Computed values

HSE predicts that Al2Se5 (aluminum selenide) (I4/m) (uniaxially strained by +2% along [100], zero transverse strain) has a calculated E_g^dir of 2.473 eV.
HSE predicts that AgHg2GaTe4 (I-42m) has a calculated E_g^dir of 0.558 eV and a hole conductivity effective mass (directional harmonic mean) of 0.148 m0.
evGW@r2SCAN gives Rb2RuO2Cl4 (I4/mmm) a calculated E_g^dir of 5.182 eV.
PBEsol+D3(BJ)+SOC predicts that Ga3Al2P5 (I-4m2) has a calculated E_g^dir of 1.485 eV.
HISS predicts that orthorhombic ZnSiN2 (Pna21) ((001) biaxial strain, ε = +1%) has a calculated E_g^dir of 6.013 eV.
HSE03 predicts that TiNH (F-43m) (strained +1.5% in shear between [001] and [110]) has a calculated E_g^dir of 1.220 eV, an elastic strain energy of 0.243 meV/atom and a shearing stress of 0.553 GPa.
HSE predicts that Cd2Si2AsP3 (C2) has a calculated E_g^dir of 1.919 eV.
QSGW gives KSrP (potassium strontium phosphide) (F-43m) a calculated E_g^dir of 2.856 eV.
HSE predicts that MgZn3S2Se2 (R3m) (ε_[0001] = +1%, uniaxial) has a calculated E_g^dir of 2.586 eV.
GGA-PBEsol gives In2AsPSe6Te2 (P1) a calculated E_g^dir of 0.769 eV.
DD-RSH-CAM gives CsZnSbCl6 (P312) a calculated E_g^dir of 5.773 eV.
DFT-LDA gives Cs2TeCl2Br4 (I4/mmm) (lattice fixed to that of Rb2TeCl2Br4) a calculated E_g^dir of 2.132 eV.
HSE predicts that Sr2Sb2O7 weberite ((001) biaxial strain, ε = -0.8%) has a calculated E_g^dir of 3.766 eV.
GW (G0W0@r2SCAN) gives SrAl2S4 (strontium aluminum sulfide) (I422) ((110) biaxial strain, ε = -0.8%) a calculated E_g^dir of 5.754 eV.
HSE predicts that KNCO (R3m) has a calculated E_g^dir of 6.019 eV.
DD-RSH-CAM predicts that chalcopyrite ZnGeP2 ((001) biaxial strain, ε = +3.6%) has a calculated E_g^dir of 1.560 eV. In experiments on unstrained ZnGeP2 (chalcopyrite, I-42d), the smallest direct gap is 2.37 eV (298 K).
HSE predicts that Cu2HgGeSSe3 (Cm) has a calculated E_g^dir of 0.671 eV and a hole conductivity effective mass (directional harmonic mean) of 0.231 m0.
mBJ predicts that HgCd3Se4 (P-43m) (on the lattice of HgZn3Se4) has a calculated E_g^dir of 1.624 eV.
ωB97X gives NBrCl (P-1) (+1.6% biaxial strain in the (100) plane) a calculated E_g^dir of 8.216 eV.
DFT-LDA predicts that baddeleyite (ZrO2) (P = 10 GPa) has a calculated E_g^dir of 4.080 eV. Experimentally, ZrO2 (monoclinic, P21/c) at ambient pressure has a smallest direct gap of 5.3 eV (electron energy loss spectroscopy).
r2SCAN+D3(BJ) gives Na2Li2SnO4 (C2/m) (+1.5% uniaxial strain along [100]) a calculated E_g^dir of 2.771 eV.
TPSSh predicts that RbKCa2Sb2 (P4mm) has a calculated E_g^dir of 2.264 eV.
GFN1-xTB (tight binding) predicts that GeC (R-3m) (ε_biax = +3% in the (10-10) plane, all other strains zero) has a calculated E_g^dir of 0.536 eV.
r2SCANh predicts that MgCdS2 (magnesium cadmium sulfide) (P3m1) has a calculated E_g^dir of 3.082 eV.